Computed values

Formula & Space group & System & Theory & Remark & ΔH$_{f}$ [eV atom⁻¹] & experiment \\
\hline
monoclinic WSe$_{3}$ & P2$_{1}$/c, No. 14 & - & WC & doubtful: it includes the strain energy of another functional's geometry & -0.1 & - \\
tetragonal ordered Hf$_{0.5}$Zr$_{0.5}$O$_{2}$ & P-4m2, No. 115 & - & RPBE & - & -3.3 & - \\
TiPdAgGa & F-43m & - & PBE & doubtful: it includes the strain energy of another functional's geometry & -0.3 & - \\
rhombohedral Pb$_{2}$ZrSnO$_{6}$ & R3m, No. 160 & - & r²SCAN & - & -2.2 & - \\
rhombohedral RuAl & R-3m, No. 166 & - & LDA & - & -0.3 & RuAl (Pm-3m): formation enthalpy = -0.643 eV per atom (give or take 0.017, by direct synthesis calorimetry) \\
monoclinic TiGeSiO$_{6}$ & P2, No. 3 & - & r²SCAN & - & -2.7 & - \\
monoclinic Co$_{3}$Ir$_{2}$Si$_{10}$ & C2/m, No. 12 & - & r²SCAN & - & -0.4 & - \\
Sc2Cr4O9 & Pbam & - & PBE+U & - & -2.7 & - \\
tetragonal GeZr$_{4}$O$_{10}$ & I4/mmm, No. 139 & - & PBE & doubtful: it includes the strain energy of another functional's geometry & -2.9 & - \\
PdCo3Si4 & Pm & - & PBE & - & -0.5 & - \\
NbWTe4 & - & sheet & r²SCAN & doubtful: it includes the strain energy of another functional's geometry & -0.3 & - \\
SnGe & I-4m2 & - & PBEsol & - & 0.1 & - \\
tetragonal HfTiGe$_{2}$O$_{8}$ & I-42m, No. 121 & - & PBE & doubtful: it includes the strain energy of another functional's geometry & -2.2 & - \\
monoclinic Hf$_{2}$SiGeO$_{8}$ & P2/m, No. 10 & - & r²SCAN & doubtful: it includes the strain energy of another functional's geometry & -3.0 & - \\
tetragonal InAuO & P4/mmm, No. 123 & - & PBE & doubtful: it relaxed to a cell whose proportions differ from the given one's by over 8% & 0.0 & - \\
LaFeO3 & R-3c & started as R3c & PBEsol & - & -2.5 & LaFeO3 (Pnma): formation enthalpy = -2.801 eV/atom (compiled experimental thermochemistry) \\
orthorhombic Y$_{3}$TaO$_{7}$ & Cmme, No. 67 & - & PBEsol & - & -3.3 & - \\
Ba2AsSbS6 & Fm-3m & - & PBEsol & doubtful: it includes the strain energy of another functional's geometry & -0.9 & - \\
trigonal HfWS$_{3}$Se & P3m1, No. 156 & - & MACE-MPA-0 (machine-learned potential) & doubtful: it includes the strain energy of another functional's geometry & -1.0 & - \\
TaNbC & P-3m1 & - & PBE & - & -0.6 & - \\
CuIn3 & I4/mmm & - & optB88-vdW & doubtful: it includes the strain energy of another functional's geometry & 0.2 & - \\
orthorhombic La$_{2}$InAl$_{2}$Sb & Imm2, No. 44 & - & PBE & - & -0.6 & - \\
orthorhombic RhPtO$_{4}$ & Cmmm, No. 65 & - & MACE-MPA-0 (machine-learned potential) & - & -0.8 & - \\
orthorhombic W$_{2}$Ti$_{2}$Si$_{3}$Ge & Pmm2, No. 25 & - & vdW-DF & - & -0.1 & - \\